1. rutile SnO2 (P42/mnm), -4.5% biaxial strain in the (001) plane: r²SCAN+D3(BJ) atomic volume 11.4 Å^3/atom [lab value: unstrained SnO2 (P42/mnm): volume = 11.92 Å³/atom (diffraction)]
2. AlBNP (P3m1), at 4 GPa: DFT-PBEsol atomic volume 11.2 Å^3/atom
3. CsI₃Rb₂ (#164): DFT-PBE atomic volume 47.2 Å^3/atom
4. B2 AuZn (Pm-3m), at 20 GPa: CHGNet 0.3.0 (machine-learned potential) atomic volume 14.4 Å^3/atom [lab value: AuZn (Pm-3m) at ambient pressure: volume = 15.58 Å³/atom (diffraction)]
5. Rb3KF4 (Pm-3m): PET-OMAD-S (machine-learned potential) atomic volume 21.4 Å^3/atom
6. 2H-CSi, ε_biax = -2.25% in the (101̄0) plane: PBE+D3(BJ) atomic volume 9.9 Å^3/atom [lab value: unstrained CSi (P63mc): volume = 10.34 Å³/atom (diffraction)]
7. rock-salt NY: DFT-PBE atomic volume 14.8 Å^3/atom [lab value: volume = 14.50 Å³/atom (diffraction)]
8. LiAg7 (Fm-3m): GFN1-xTB (tight binding) atomic volume 18.4 Å^3/atom